{"compound": "HfSiO4", "space_group": "F222", "method": "SevenNet-0+D3(BJ) (machine-learned potential)", "volume [Å³/atom]": 18.6, "experiment": "HfSiO4 (I41/amd): volume 10.73 Å³/atom (diffraction)"}
{"compound": "O₅Sb₂", "space_group": "P2₁/c", "system": "(100) biaxial strain, ε = +0.8%", "method": "PBEsol", "strain energy per atom [meV atom⁻¹]": 1.320, "mean in-plane normal stress in the tension-positive convention [GPa]": 2.251}
{"compound": "C₄GeSi₄Sn", "space_group": "P3m1", "method": "MACE-MPA-0 (machine-learned potential)", "remark": "doubtful: it relaxed to a cell whose proportions differ from the given one's by over 8%", "volume [Å³/atom]": 13.4}
{"compound": "Al₅CoNi₄", "space_group": "P4/mmm", "system": "-1% [100] uniaxial strain", "method": "EAM (force field)", "strain energy per atom [meV atom⁻¹]": 0.381, "uniaxial stress (tension positive) [GPa]": -1.089}
{"compound": "ordered Ga₀.₅Al₀.₅", "space_group": "C2/m", "system": "(001) biaxial strain, ε = +1%", "method": "PBEsol", "calculated Eg [eV]": 0.00}
{"compound": "4H-Ag", "space_group": "P63/mmc", "system": "+1.2% biaxial strain in the (0001) plane", "method": "LDA", "DOS near EF (about ±0.2 eV) [states/eV per atom]": 0.274, "⟨vF⟩ [10⁵ m/s]": 13.46}
{"compound": "Al₃As₂BSb₂", "space_group": "Pmm2", "method": "PBE", "remark": "doubtful: it includes the strain energy of another functional's geometry", "formation enthalpy [eV/atom]": -0.03}
{"compound": "8H-CSi", "space_group": "P6₃mc", "system": "+1.6% [11̄00] uniaxial strain", "method": "PBE", "volume [Å³/atom]": 10.6, "experiment": "unstrained CSi (8-layer polytype, P63mc): volume 10.34 Å³/atom (diffraction)"}
{"compound": "AsS₃Tl₃", "space_group": "R3m", "method": "PBEsol", "mh* (harmonic average over directions) [m_0]": 0.369}
{"compound": "O₄SbTa", "space_group": "Cmmm", "method": "PBE", "formation enthalpy [eV/atom]": -2.06}
{"compound": "Cd3HgS4", "space_group": "P3m1", "system": "on the lattice of Cd3HgSe4", "method": "PBEsol", "nearest-neighbor distance averaged over all atoms [angstrom]": 2.640, "mean bond length between the S site and its 4 nearest neighbours [angstrom]": 2.644}
{"compound": "LaAgV2O6", "space_group": "P4/mmm", "method": "SCAN", "total magnetic moment per atom [μB/atom]": 0.20}